Calculated properties

- Mn5Si3-type Y5Si3, lanthanum atom occupying an yttrium lattice site (La_{Y}) (8-fold site), 1 in every 20 substituted: r²SCAN-L density of states within about 0.4 eV of the Fermi energy 0.608 states/eV per atom
- triclinic Sn3PtSSe7 [P1], tellurium atom occupying a selenium lattice site (Te_{Se}) (site 7 of 7), 1 in every 14 substituted: r²SCAN+rVV10 substitutional energy 0.69 eV
- orthorhombic ordered Hf0.5Ti0.5Au4Zn3 [Cmmm]: PBEsol reflectivity at 589 nm 65.90 %, n(589 nm) 2.057, imaginary part of the refractive index at 589 nm 3.844, n(193 nm) 1.417, imaginary part of the refractive index at 193 nm 1.672
- tetragonal Ta4Rh5In (110) surface [P4/mmm], thickness t = 6.1 Å: HSE12s calculated band-gap energy 0.00 eV
- tetragonal Ba2MgAg3Sn4 [P-4m2], neutral nitrogen in an interstitial position (N_{i}), simulation box of 30 atoms: HSE06 density of states within about 0.4 eV of the Fermi energy 0.363 states/eV per atom
- LaCuZnGa2 [I-4m2], (100) surface, 4.3 Å film: HSE06 calculated band-gap energy 0.00 eV
- trigonal RbAg3Te2 [P-3m1], neutral hydrogen in an interstitial position (H_{i}), simulation box of 36 atoms: HSE06 calculated largest energy gap near the Fermi level 1.226 eV, calculated energy gap between occupied and unoccupied states 0.932 eV, total spin magnetic moment of the cell 1 Bohr magnetons, highest spin magnetic moment among all atomic sites 0.219 Bohr magnetons
- monoclinic AgPd2AuO4 [P2/m]: HSE06 calculated largest energy gap near the Fermi level 0.588 eV, calculated energy gap between occupied and unoccupied states 0.588 eV
- monoclinic Ge2SnCl7F [Cm]: r²SCAN+rVV10 density ρ 3.178 g/cm^3, average nearest-neighbor distance ⟨d_NN⟩ 2.292 Å, lattice constant a 11.12 Å, lattice parameter b 8.731 Å, length of lattice vector c 6.052 Å, β angle of the conventional unit cell 109.1 °
- monoclinic La4CuO7 [C2/m], hafnium atom occupying a lanthanum lattice site (Hf_{La}) (8-fold site), 1 in every 12 substituted: vdW-DF-C09 (remark: doubtful: it includes the strain energy of another functional's geometry) substitutional energy 0.09 eV
- CaIrP, (100)-oriented film, thickness t ≈ 8 Å (ordered-cell indices), La substitution at the outermost Ca sites: HISS WF 2.96 eV
- rhombohedral GaTe [R-3m], freestanding sheet, 3 ML: rVV10 cleavage energy E_cl 0.33 J/m2
- calcite-type InBO3 [R-3c]: MACE-MPA-0 (machine-learned potential) volume 10.9 Å^3/atom [experiment: volume = 10.36 Å³/atom (296 K, diffraction)]
- monoclinic Ag2GaAl6 (100) surface [C2/m], thickness t = 16.9 Å: r²SCAN+SOC WF 4.13 eV
- tetragonal Ti2NbSb (110) surface [P4/mmm], thickness t = 4.9 Å: r2SCAN average nearest-neighbor distance ⟨d_NN⟩ 2.692 Å, film thickness (nucleus to nucleus) 3.365 Å, closest atom–atom distance 2.598 Å
- tetragonal Hf2Ge [I4/mcm], vanadium atom occupying a germanium lattice site, 1 in every 8 substituted: r2SCAN substitutional energy 3.34 eV
- monoclinic Bi2Sb2Ga2Te9 [C2/m], freestanding sheet, 1-layer slab: LDA CBM depth below vacuum 4.61 eV
- orthorhombic Cd4Hg3Te7 [Imm2], neutral cadmium self-interstitial (Cd_{i}), supercell size: 28 atoms, reference: pure elements: r2SCAN (remark: doubtful: it includes the strain energy of another functional's geometry) formation energy 0.90 eV
- rhombohedral ordered Hg0.5Cd0.5S0.5Te0.5 [R3m], arsenic atom occupying a sulfur lattice site (As_{S}), 1 in every 7 substituted: PBEsol substitutional energy 1.05 eV
- tetragonal Ti2In5 [P4/mbm], magnesium atom occupying an indium lattice site (Mg_{In}) (site 2 of 2), 1 in every 20 substituted: r2SCAN lattice constant a 10.04 Å, length of lattice vector c 2.984 Å, average nearest-neighbor distance at the 10-coordinate dopant site 3.056 Å, change in cell volume per atom 0.059 %
- TiMo4 [R-3m], (0001) surface, 4.5 Å film: r2SCAN WF 3.69 eV
- monoclinic Mg2RhAl4Ge2 [C2/m], tin atom occupying an aluminum lattice site (Sn_{Al}), 1 in every 16 substituted: BLYP density of states within about 0.4 eV of the Fermi energy 0.273 states/eV per atom
- Zr4Ru [I4/m], (100) surface, 11.7 Å film: PET-OMAD-S (machine-learned potential) surface energy γ 2.00 J/m2
- L12 VCo3, nickel atom occupying a cobalt lattice site (Ni_{Co}), 1 in every 24 substituted: PBEsol density of states within about 0.4 eV of the Fermi energy 0.982 states/eV per atom